Calculated properties

* YVO4 [Cmcm], Ca substituting for Y, 12.5% Ca: HSE calculated widest gap in the density of states around EF 4.933 eV, calculated energy gap between occupied and unoccupied states 0.000 eV; vs measured: undoped YVO4 (I41/amd): band gap = 3.8 eV
* VNCl4 [No. 2], neutral chlorine on the nitrogen site (Cl_N), 36-atom cell: DD-r2SCANH calculated widest gap in the density of states around EF 3.439 eV, calculated energy gap between occupied and unoccupied states 3.439 eV, net magnetic moment of the simulation cell (spin only) 2 μB, maximum site-projected spin moment 1.807 μB
* HgIn4P4S [No. 160], selenium atom occupying a sulfur lattice site (Se_S), 1 in 4: DD-RSH-CAM calculated widest gap in the density of states around EF 1.123 eV, calculated energy gap between occupied and unoccupied states 1.123 eV
* GeSi3 [No. 6]: HSE calculated widest gap in the density of states around EF 0.800 eV, calculated energy gap between occupied and unoccupied states 0.800 eV
* Sn2S3Te, neutral missing tin atom (v_Sn) (next to 5 S and 1 Te) in a sheet, 36-atom cell: GGA-PBEsol calculated widest gap in the density of states around EF 0.448 eV, calculated energy gap between occupied and unoccupied states 0.212 eV
* Pb2Cd2S3Te [No. 6], gallium atom occupying a lead lattice site (Ga_Pb) (4-fold site), 1 in 8: MS0 calculated widest gap in the density of states around EF 0.910 eV, calculated energy gap between occupied and unoccupied states 0.000 eV
* BaNb2O6 [Pbam], Ge substituting for O (site 3 of 3), 8.33% Ge: HSE calculated widest gap in the density of states around EF 1.372 eV, calculated energy gap between occupied and unoccupied states 0.000 eV; vs measured: undoped BaNb2O6 (C2221): band gap = 3.77 eV (powder, diffuse reflectance)
* LiFeAs2O7 [No. 5]: DD-r2SCANH calculated widest gap in the density of states around EF 4.599 eV, calculated energy gap between occupied and unoccupied states 4.599 eV, maximum site-projected spin moment 4.311 μB; vs measured: ordered moment = 4.28 μB (for Fe, incommensurate spiral structure, neutron powder diffraction)
* WMo3Se5Te3 [No. 6], iodine atom occupying a tellurium lattice site (I_Te) (site 2 of 3), 1 in 6: r2SCAN+rVV10 calculated widest gap in the density of states around EF 0.646 eV, calculated energy gap between occupied and unoccupied states 0.000 eV
* indium orthoniobate [No. 13]: DD-RSH-CAM calculated widest gap in the density of states around EF 5.998 eV, calculated energy gap between occupied and unoccupied states 5.998 eV
* GaAl4P4As [No. 8], neutral gallium self-interstitial (Ga_i), 30-atom cell: HSE calculated widest gap in the density of states around EF 1.442 eV, calculated energy gap between occupied and unoccupied states 0.000 eV
* CsClF2 [No. 12], bromine atom occupying a chlorine lattice site (Br_Cl), 1 in 8: r²SCAN calculated widest gap in the density of states around EF 3.974 eV, calculated energy gap between occupied and unoccupied states 3.974 eV
* MgHgZn2Te4 [No. 156], neutral missing magnesium atom (v_Mg), 32-atom cell: HSE (remark: doubtful: the moment doesn't fit the electron count, so bands are partly filled on this k-mesh) calculated widest gap in the density of states around EF 1.200 eV, calculated energy gap between occupied and unoccupied states 0.000 eV, net magnetic moment of the simulation cell (spin only) 1 μB, maximum site-projected spin moment 0.270 μB
* MgScCrS4 [No. 74], hafnium atom occupying a scandium lattice site (Hf_Sc), 1 in 4: HSE (remark: doubtful: the moment doesn't fit the electron count, so bands are partly filled on this k-mesh) calculated widest gap in the density of states around EF 2.135 eV, calculated energy gap between occupied and unoccupied states 0.000 eV, net magnetic moment of the simulation cell (spin only) 12.5 μB, maximum site-projected spin moment 3.133 μB
* Mg2SnZnO4 [Pmm2], Al substituting for Zn, 1 in 4: LDA calculated widest gap in the density of states around EF 0.732 eV, calculated energy gap between occupied and unoccupied states 0.000 eV
* K2MoO2S2 [C2/c]: HSE calculated widest gap in the density of states around EF 2.920 eV, calculated energy gap between occupied and unoccupied states 2.920 eV
* ferroelectric orthorhombic hafnium(IV) oxide, yttrium atom occupying a hafnium lattice site (Y_Hf), 6.25% Y: r2SCAN+D3(BJ) calculated widest gap in the density of states around EF 4.897 eV, calculated energy gap between occupied and unoccupied states 0.000 eV; vs measured: undoped HfO2 (amorphous): band gap = 5.7 eV (electron energy loss spectroscopy)
* Pb3Cd3S4Se2 [No. 8]: HSE calculated widest gap in the density of states around EF 1.720 eV, calculated energy gap between occupied and unoccupied states 1.720 eV
* InAl7As7Sb [No. 8]: GGA-PBEsol calculated widest gap in the density of states around EF 1.083 eV, calculated energy gap between occupied and unoccupied states 1.083 eV
* Ga4AsSb3 [No. 115]: HSEsol calculated widest gap in the density of states around EF 0.590 eV, calculated energy gap between occupied and unoccupied states 0.590 eV; vs measured: GaAs0.25Sb0.75 (alloy, F-43m): band gap = 0.68 eV (polycrystal, 300 K, optical)
* Li4ZnN2 [R-3m], neutral O interstitial, 28-atom cell: WC calculated widest gap in the density of states around EF 0.962 eV, calculated energy gap between occupied and unoccupied states 0.962 eV
* AgGaTe2 [I-42d]: HISS calculated widest gap in the density of states around EF 1.523 eV, calculated energy gap between occupied and unoccupied states 1.523 eV; vs measured: band gap = 1.35 eV (chalcopyrite)
* 1T-HfS2 [P-3m1], Er substituting for Hf, 1 in 9: HISS (remark: doubtful) calculated widest gap in the density of states around EF 2.026 eV, net magnetic moment of the simulation cell (spin only) 2.25 μB, maximum site-projected spin moment 2.996 μB; vs measured: undoped HfS2 (P-3m1): band gap = 1.9 eV
* Mg4Sn3Ge3O16 [No. 156]: r2SCAN+D3(BJ)-ATM calculated widest gap in the density of states around EF 3.125 eV, calculated energy gap between occupied and unoccupied states 3.125 eV